First-principles data

[r2SCAN] La-Ni-Ga compound LaNi₂Ga₂ (I4/mmm, tetragonal): cell volume per atom = 18 Å^3/atom
[LDA] CdBe3S3Se (Pmm2), +3% uniaxial strain along [100] (remark: without LO-TO splitting): highest optical phonon frequency at Γ = 607 cm⁻¹
[PET-MAD-S 1.6 (machine-learned potential)] Hg₃STe₂ (Imm2, orthorhombic): Voigt–Reuss–Hill shear modulus = 12.92 GPa, Young's modulus (Voigt–Reuss–Hill average) = 35.22 GPa, Voigt-Reuss-Hill Poisson ratio ν_VRH = 0.363, polycrystalline longitudinal sound velocity = 2.802 km/s, transverse acoustic velocity vT in polycrystalline form = 1.299 km/s, Debye temperature from elastic constants = 137.0 K
[r2SCAN] zirconium tantalum titanium silicide (ZrTaTiSi₆) (P2, monoclinic): bulk resistivity at room temperature = 14 micro-ohm cm
[r2SCAN] Zr₂TaCN (C2, monoclinic): average distance from the Ta site to its 4 nearest neighbors = 2.204 Å
[HSE06+BSE] LuSbO₄ (Cmmm, orthorhombic): n_BSE(589 nm) = 2.087
[r2SCAN] gallium aluminum nitride (GaAl₂N₃) (P3̄m1, trigonal), +2.4% shear strain between [0001] and [1-100] (remark: without LO-TO splitting): highest optical phonon frequency at Γ = 795 cm⁻¹
[PBEsol] Ba3CaAg4Sn4 (C2): ΔEf = -0.5 eV atom⁻¹
[r2SCAN] Rh-Co-Ga compound Rh₃CoGa₂ (P3̄m1, trigonal): ΔEf = -0.5 eV atom⁻¹
[SevenNet-0 (machine-learned potential)] La-Pt-Hg compound La₂Pt₂Hg (Immm, orthorhombic) (remark: doubtful: it relaxed to a cell whose proportions differ from the given one's by over 8%): frequency of the lowest Γ-point optical mode (negative values denote imaginary frequencies) = 35.76 cm⁻¹
[HSE06] alpha-PbO2-type germanium dioxide: calculated minimum direct band gap = 4.023 eV; vs experiment: GeO2 (rutile, P42/mnm): band gap 4.6 eV (single crystal, spectroscopic ellipsometry)
[vdW-DF-C09] Ti-Pd-Pb compound TiPdPb (F4̄3m, cubic): calculated bandgap energy = 0.4 eV